Crystal, Space group, System, Method, Remark, Result, experiment
Ti₂CO₂ MXene, -, -, HSE06 hybrid DFT, -, computed least direct gap 1.40 eV, -
ZnBaBr₄, Pbcn, -, "a hybrid's calculation of manganese's light (HSE06 ΔSCF on r2SCAN+U's structure, scaled to measurement)", -, energy of Mn²⁺'s emission 2.05 eV, -
"SnS, doped with 10^16 cm⁻³ Na, grown at 400 °C with anion share 1", -, -, our DFT code (r2SCAN), -, log10 of the holes per cm³ 19.78; log10 of the solubility per cm³ 20.31; supersaturation -0.697 eV, -
TlSbF₈, P1̄, -, r2SCAN+rVV10, or more, hole mass in the heaviest direction 50 mₑ, -
"layer of silicon 27 nm thick containing 3.6×10¹⁹ cm⁻³ arsenic on a substrate doped with aluminum to 1×10¹⁸ cm⁻³, following heat treatment at 1000 °C for 320 seconds", -, -, VASP (LDA), -, drive-in 21.0 nm; sheet resistance 864 Ω/sq; slope at the junction 5.26 nm/decade; active dopant at the surface 3.09 10¹⁹ cm⁻³, -
YTiO3Br, C2/m, -, r2SCAN meta-GGA, -, density 4.66 g/cm³; energy above competing phases -6 meV/atom; cohesive energy 6.38 eV/atom, -
CuAu-ordered copper aluminum diselenide, -, -, r2SCAN with spin-orbit coupling, -, spin splitting at the valence edge in r2SCAN 0.000 meV; Rashba coefficient of the valence edge in r2SCAN 0.04 eV Å; spin splitting at the conduction edge in r2SCAN 0.000 meV; Rashba coefficient of the conduction edge in r2SCAN 0.06 eV Å; share of the conduction edge's spins on one axis in r2SCAN 50 %, -
VO₅N, P2₁/m, -, HSE06 hybrid DFT, -, computed band gap 3.08 eV, -
Ca₄AsCl₅, Cmmm, -, r2SCAN+rVV10, -, computed least direct gap 2.16 eV, -
Ca₉Ba₂Sb₆, P3̄1m, -, GGA-PBE, -, formation energy -0.90 eV/atom, -
AcPtP, P213, (110) surface, RPBE, -, adsorption energy of N by RPBE -0.30 eV, -
"Ag3Pd/Ag(111) at −1% strain, 150 °C", -, -, RPBE, -, d-band centre -3.77 eV; lowest exchange energy with the second layer -0.22 eV, -
"WS2, doped with 10^19 cm⁻³ As, grown at 900 °C with anion share 0.1", -, -, HSE06 defect energies in mass action, an upper limit, log10 of the compensating charge per cm³ 12, -
CdCu₄Ho, F4̄3m, -, r2SCAN meta-GGA, -, formation energy -0.27 eV/atom, -
InOF (indium oxyfluoride), Fddd, -, r2SCAN+rVV10, -, formation energy -2.36 eV/atom, -
"GaAs with an AlAs content of 40% and zinc doping of 10^19 cm⁻³, for a growth temperature of 650 °C and an anion share of 0.3", -, -, VASP (PBEsol), "in holes, at the solubility limit", log10 of the doping limit per cm³ 19.75, -
AcOF (actinium oxyfluoride), R3̄m, (0001) face, r2SCAN+D4, -, surface energy 0.61 J/m2, -
Nb₈K₅Rb₃N₁₆, P1̄, -, r2SCAN meta-GGA, -, magnetic moment 0.00 μB/atom, -
NiRbCsF₆, F4̄3m, -, r2SCAN meta-GGA, -, volume 18.2 Å³/atom, -
SrAl₂S₄ (strontium thioaluminate), I4̄2d, -, r2SCAN meta-GGA, -, volume 23.7 Å³/atom, -
D88 pentatitanium trisilicide, -, -, r2SCAN meta-GGA, -, density 4.38 g/cm³; energy above competing phases -37 meV/atom; cohesive energy 5.48 eV/atom; states at Fermi level 0.49 per eV per atom, "density = 4.32 g/cm³ (hexagonal, X-ray density)"
PaCsO₃, C2/m, -, r2SCAN meta-GGA, -, magnetic moment 0.00 μB/atom, -
ZrHf₂MgN₄, I4/mmm, -, r2SCAN meta-GGA, -, shear modulus 184 GPa; Young's modulus 443 GPa, -
BaRh2Pb2, I4/mmm, "(001) surface, another cut", GGA-PBE, -, surface energy 0.56 J/m2, -